Computed values

| Compound | Symmetry | System | Theory | Remark | Computed energy gap [eV] | lab value |
|---|---|---|---|---|---|---|
| Cd3STe2 | P3m1 | (11-20) surface, 4.4 Å film | DFT-HSE06 | - | 2.9 | - |
| (11$\bar{2}$0) BaLa$_2$Pt surface | #166 | 4.2 Å slab | HISS | - | 0.0 | - |
| SrZnSi | P63/mmc | (11-20) surface, 8.5 Å film | DFT-HSE06 | - | 0.8 | - |
| Al$_4$CS$_4$ | #36 | - | DFT-HSE06 | - | 3.6 | - |
| VPt$_8$ | #139 | - | WC | - | 0.0 | - |
| AgPtCu$_{10}$ | #139 | - | HISS | - | 0.0 | - |
| Pd6Ag5Bi | Cmmm | (010) surface, 6.2 Å film | optB88-vdW | - | 0.0 | - |
| (110) Nb$_2$W$_2$Mo surface | #42 | 7.8 Å slab | HISS | - | 0.0 | - |
| (100) VNiGe surface | #11 | 10.9 Å slab | N12 | - | 0.0 | - |
| InAl$_2$P$_2$As | - | film with its surfaces parallel to the (100) planes, ≈8-Å-thick layer with the outermost As substituted by N, indices in the ordered crystal's lattice basis | DFT-PBEsol | - | 0.5 | - |
| (0001) trigonal Te surface | - | 7.9 Å slab | HSEsol | - | 0.0 | bulk Te (hexagonal, P3121): band gap = 0.33 eV |
| ScCoP | Pnma | - | DFT-HSE06 | - | 0.0 | - |
| BaMnIrAs$_2$ | #119 | - | DFT-PBEsol | not the ground state | 0.0 | - |
| RbNaCdSe$_2$ | #66 | - | DFT-HSE06 | - | 2.3 | - |
| IrCo$_2$AgAl$_4$ | #166 | - | DFT-HSE06 | - | 0.0 | - |
| Sc$_3$Zn$_4$Si$_2$ | #189 | - | HISS | - | 0.0 | - |
| CaAg$_2$Se$_2$ | #164 | - | DFT-r2SCAN | - | 1.0 | - |
| (100) Ti$_5$In$_2$Sb surface | #139 | 4.1 Å slab | DFT-HSE06 | - | 0.0 | - |
| (010) Nb$_3$Mo$_2$Ru surface | #65 | 20.2 Å slab | GAM | - | 0.0 | - |
| MgZrPd$_2$ | - | film with its surfaces parallel to the (110) planes, ~9 Å thick, outermost Mg replaced by Sn | DFT-HSE06 | - | 0.0 | - |
| rock-salt GaTe | - | - | HSE12s | - | 0.0 | GaTe (monoclinic layered, C2/m): band gap = 1.66 eV (photoluminescence) |
| SrSn2Se3 | Pmc21 | (110) surface, 11.3 Å film | DFT-HSE06 | - | 1.3 | - |
| (10$\bar{1}$0) Pd$_3$Ni$_3$Ge$_2$Si surface | #189 | 10.7 Å slab | DFT-HSE06 | - | 0.0 | - |
| MgY$_4$Te$_5$ | #87 | - | DFT (LDA) | - | 0.0 | - |
| β-Sn | #141 | - | DFT-r2SCAN | - | 0.0 | band gap = 0 eV (a metal, no gap) |
| (010) Sr$_2$CaAu surface | #62 | 5.2 Å slab | v2-sregTM | - | 0.0 | - |
| Ca$_2$CdSbBi | #36 | - | DFT-HSE06 | - | 0.4 | - |
| FrTlCl3 | - | (110) film, about 8 Å thick, with F for the outermost Cl | DFT-PBEsol | - | 2.1 | - |
| NbRuCo | - | film with its surfaces parallel to the (11$\bar{2}$0) planes, ~8 Å thick, outermost Co replaced by Al | DFT-HSE06 | - | 0.0 | - |
| InGa4As2Sb3 | R3m | (11-20) surface, 4.3 Å film | DFT-r2SCAN | - | 1.4 | - |
| Ta$_2$Ni$_3$Ge | #194 | - | DFT-PBEsol | - | 0.0 | - |
| (001) CaPt$_4$Ge$_2$ surface | #136 | 7.9 Å slab | r²SCAN+SOC | - | 0.0 | - |